Calculated properties

Calculations on Sr2ZnN2 (I4/mmm) (+2.25% biaxial strain in the (001) plane) with HSE06@PBE yield a theoretical Eg (direct) of 1.778 eV.

With GW (G0W0 from PBE), we obtain for zinc-blende BP (F-43m, No. 216) (+2.4% biaxial strain in the (001) plane) a theoretical Eg (direct) of 3.933 eV. In experiments on BP (F-43m), the smallest direct gap is 4.25 eV (film, photo- and electroreflectance).

With PBE, we obtain for sodium mercury sulfide (Na2HgS2) (I4/mmm, No. 139) a theoretical Eg (direct) of 1.874 eV.

Calculations on GaAl2P2As (P3m1) (+1% biaxial strain in the (0001) plane) with PBE0 yield a theoretical Eg (direct) of 2.966 eV.

Calculations on wurtzite GeC (P63mc, No. 186) (+2% biaxial strain in the (0001) plane, other dimensions held) with GW (G0W0 from PBE) yield a theoretical Eg (direct) of 3.248 eV.

Calculations on GaBP2 (R3m) (+3% uniaxial strain along [11-20]) with PBEsol (remark: doubtful: the gap is so narrow that the bands may be crossed or inverted) yield a theoretical Eg (direct) of 0.939 eV.

With LAK, we obtain for indium aluminum nitride (InAlN2) (R-3m, No. 166) (+2% biaxial strain in the (0001) plane, other dimensions held) a theoretical Eg (direct) of 2.797 eV. In the lab, Al0.5In0.5N (alloy, wurtzite, P63mc) shows an optical gap of 2.56 eV (film, sputtered on sapphire, degenerate n-type 10^20-10^21 cm-3, Burstein-Moss shifted).

Calculations on zinc-blende AlP (+2% biaxial strain in the (001) plane) with GW (G0W0 from PBE) yield a theoretical Eg (direct) of 3.889 eV. Measurements on unstrained AlP (zincblende, F-43m) find a smallest direct gap of 3.62 eV (300 K, excitonic gap, photoluminescence).

Calculations on delafossite GaCuO2 with LDA yield a theoretical Eg (direct) of 1.751 eV. Experimentally, GaCuO2 (Pna21) has a band gap of 1.47 eV (powder, diffuse reflectance absorption edge).

With GW (G0W0 from PBE), we obtain for rock-salt SrO (Fm-3m) a theoretical Eg (direct) of 5.011 eV. Experiment gives it a smallest direct gap of 5.79 eV (at X, at an unstated temperature, by optical measurements, on a single crystal).

With HSE06@PBE, we obtain for calcium beryllium phosphide (CaBe2P2) (P-3m1, No. 164) (on the lattice of CaBe2As2) a theoretical Eg (direct) of 2.554 eV.

With rSCAN, we obtain for antifluorite Rb2S (Fm-3m) (+0.75% uniaxial strain along [001]) a theoretical Eg (direct) of 2.585 eV.

Calculations on Cd2STe (P-4m2, No. 115) (+0.75% biaxial strain in the (001) plane) with PBE+D3(BJ) yield a theoretical Eg (direct) of 0.547 eV.

With RPBE, we obtain for fluorite-type SrCl2 (Fm-3m, No. 225) a theoretical Eg (direct) of 5.733 eV. Measurements on SrCl2 (Fm-3m) find a band gap of 7.5 eV.

With GW (G0W0 from PBE), we obtain for zinc-blende BeTe (-0.8% biaxial strain in the (001) plane) a theoretical Eg (direct) of 4.601 eV. In the lab, unstrained BeTe (F-43m) shows a smallest direct gap of 4.1 eV (298 K).

With B3LYP, we obtain for YScAlN3 (P3m1) a theoretical Eg (direct) of 3.064 eV.

Calculations on brucite MgH2O2 (P-3m1, No. 164) (+3% biaxial strain in the (0001) plane, other dimensions held) with HSE06@PBE yield a theoretical Eg (direct) of 6.053 eV.

Calculations on stishovite (SiO2) with PBE yield a theoretical Eg (direct) of 5.013 eV. Experimentally, SiO2 (P42/mnm) has an optical gap of 8.75 eV (single crystal, 290 K, optical absorption threshold).

Calculations on rock-salt CaSe (Fm-3m) with HSE06@PBE yield a theoretical Eg (direct) of 4.118 eV. Measurements on it find a smallest direct gap of 4.9 eV (NaCl structure, 2 K, at X).

With GW (G0W0 from PBE), we obtain for B3AlN4 (P3m1, No. 156) a theoretical Eg (direct) of 6.647 eV.

Calculations on RbSe3Cl (R3m) with HSE06@PBE yield a theoretical Eg (direct) of 2.096 eV.

Calculations on zinc-blende GaP (F-43m) (at 1.5 GPa) with GW (G0W0 from PBE) yield a theoretical Eg (direct) of 2.823 eV. Experiment gives GaP (F-43m) at ambient pressure a smallest direct gap of 2.77 eV (E0 transition).

With HSE06, we obtain for potassium sodium rhodium fluoride (K2NaRhF6) (Fm-3m, No. 225) a theoretical Eg (direct) of 4.549 eV.

Calculations on indium gallium nitride (In3GaN4) (R-3m, No. 166) with PBE0 yield a theoretical Eg (direct) of 2.028 eV.

With PBE0@PBE, we obtain for BN (P-6m2, No. 187) (+1.5% biaxial strain in the (0001) plane) a theoretical Eg (direct) of 6.400 eV. Experimentally, BN (hexagonal (h-BN), P63/mmc) has a smallest direct gap of 6.45 eV (film, doped, 300 K, photocurrent excitation spectroscopy).

Calculations on oldhamite (CaS) with GW (G0W0 from LDA) yield a theoretical Eg (direct) of 5.004 eV. Experimentally, it has a smallest direct gap of 5.3 eV.

With HSE06, we obtain for rock-salt SrS (Fm-3m, No. 225) (at 2 GPa) a theoretical Eg (direct) of 3.851 eV. As measured, SrS (NaCl structure, Fm-3m) at ambient pressure has a smallest direct gap of 4.83 eV (2 K, at X).

With HSE06@PBE, we obtain for 2H-SnS2 (-1.6% biaxial strain in the (0001) plane) a theoretical Eg (direct) of 2.707 eV. Experimentally, unstrained SnS2 (P-3m1) has a smallest direct gap of 2.88 eV (optical measurement).

With WC, we obtain for rubidium thallium oxide (RbTlO2) (R-3m, No. 166) a theoretical Eg (direct) of 1.063 eV.

Calculations on wurtzite ZnO (at 8 GPa) with GW (G0W0 from PBE) yield a theoretical Eg (direct) of 2.183 eV. Experiment gives ZnO (P63mc) at ambient pressure a band gap of 3.37 eV (300 K).

Calculations on alpha-BeO with GW (G0W0 from PBEsol) yield a theoretical Eg (direct) of 10.38 eV. Experiment gives it a band gap of 10.59 eV (ground-state structure, not zinc-blende).

Calculations on zinc-blende ZnSe (F-43m) (at 2 GPa) with GW (G0W0 from PBEsol) yield a theoretical Eg (direct) of 2.478 eV. In experiments on ZnSe (F-43m), the band gap is 2.7 eV (p-type).